HfZrGeSiO₈ (I4̄, no. 82) | DFT (PBE) | formation energy from the elements -2.79 eV/atom
Al₂AsN (P4/mmm, no. 123), uniaxial [100] strain of -3% | PBE+D3(BJ) | min. optical phonon freq. at Γ (imag. as negative) -325.8 cm-1
vanadium dioxide(R) | MACE-MPA-0 (machine-learned potential) | volume 10.3 Å³/atom; vs experiment: volume 9.77 Å³/atom (diffraction)
AgPb₃ (Pm3̄m, no. 221) | PBE+D3 | calculated band gap 0.00 eV
InAlPAs (Pmm2, no. 25), -4.5% (001) biaxial strain | DFT (PBEsol) (remark: doubtful) | average electronic part of the relative permittivity 10.64 | static refractive index n(0) averaged over directions 3.263
GeSi₅C₂ (R3m, no. 160), +1% (0001) biaxial strain | DFT (PBEsol) | electronic DOS in a window of about ±0.2 eV centered on the Fermi energy 0.230 states/eV per atom | average of the two in-plane principal stresses (tension taken as positive) 0.287 GPa
La₂GaScO₆ (R3̄, no. 148) | DFT (PBEsol) | calculated band gap 4.44 eV
MnMoN₂ (P6̄m2, no. 187), -1% (112̄0) biaxial strain | HSEsol | calculated band gap 0.00 eV
KRb3Ni2O4 (Amm2), +1.2% biaxial strain in the (001) plane | WC (remark: doubtful: it includes the strain energy of another functional's geometry) | strain energy 6.598 meV/atom
hexagonal diamond silicon, +1% (101̄0) biaxial strain | SCC-DFTB (tight binding) | min. optical phonon freq. at Γ (imag. as negative) 127.2 cm-1
BaVSe₃ (P6₃/mmc, no. 194), FM | DFT-LDA | magnetization M 0.14 μB per atom
Ba2AlTaO6 (P4/mmm), +1% biaxial strain in the (100) plane | DFT (PBEsol) (remark: doubtful) | harmonic average of the effective mass of holes over crystal directions 1.477 m_0